First-principles data

PET-OMat-S (machine-learned potential) gives a (11-20)-oriented surface of trigonal Ge5Si (P3m1) (8.1 Å thick hydrogen-passivated film) a surface energy relative to the bulk and H2 molecules of 0.222 J/m². DFT-PBE gives Sn incorporated on the Sb sublattice (SnSb) in monoclinic TaSbO5 (Pm) (on 1 of 4 sublattice sites) a lattice constant a of 3.906 Å, a lattice constant b of 3.891 Å, a lattice constant c of 6.874 Å, a mean distance from the doped site to its 6 nearest neighbours of 2.063 Å and a change in volume per atom of 1.383 %. vdW-DF-cx gives Hf incorporated on the Pa sublattice (HfPa) in monoclinic PaCl5 (C2/c) (doped with 25% hafnium) a net spin moment of the cell of 0.999 μB and a largest spin moment on one atom of 0.331 μB. DFT (r2SCAN) gives La substituting for K in KHg2 (Imma) (1 in 8) a lattice constant a of 5.270 Å, a lattice constant b of 7.980 Å, a lattice constant c of 8.661 Å, a mean distance from the doped site to its 16 nearest neighbours of 3.755 Å and a change in volume per atom of -3.671 %. AM05 predicts that Sn3GeSi2N8 (Pm) (remark: doubtful: it includes the strain energy of another functional's geometry) has an energy of formation of -0.15 eV per atom. DFT (r2SCAN) predicts that trigonal ordered Hf0.5Ti0.5C (P3m1) has a density of states within about 0.4 eV of the Fermi level of 0.096 states/eV per atom. DFT (r2SCAN) predicts that the (110) surface of TiNbGe4 (F222) (4.3 Å film) (remark: doubtful: it includes the strain energy of another functional's geometry) has a surface energy of 1.30 J/m². DFT-PBEsol predicts that Fe incorporated on the Co sublattice (FeCo) in tetragonal ZrCo2Si2 (I4/mmm) (doped with 25% iron) has a density of states within about 0.4 eV of the Fermi level of 0.613 states/eV per atom. PBEsol+D3 predicts that a (110)-oriented surface of orthorhombic Li2SiO3 (Cmc21) (thickness t = 14.0 Å) (remark: doubtful: it includes the strain energy of another functional's geometry) has a surface energy of 1.24 J/m². DFT-PBEsol predicts that tetragonal Al4NiMo (I4/mmm) has a lattice constant a of 6.075 Å, a lattice constant c of 5.509 Å, a density of 4.288 g/cm³, a mean distance to the nearest neighbour of 2.552 Å and a mean distance from Ni to its 10 nearest neighbours of 2.592 Å. In experiments on InTe (tetragonal TlSe-type, I4/mcm), the band gap is 0.4 eV (77 K, scanning tunnelling spectroscopy). DFT (LDA) predicts that rhombohedral InTe (R3m) (remark: doubtful: the gap is so narrow that the bands may be crossed or inverted) has a theoretical band gap of 0.10 eV. vdW-DF2 gives As incorporated on the Se sublattice (AsSe) (site 1 of 2) in rhombohedral ordered GeS0.25Se0.5Te0.25 (R3m) (on 1 of 8 sublattice sites) (remark: doubtful: it includes the strain energy of another functional's geometry) a substitution energy of 1.59 eV.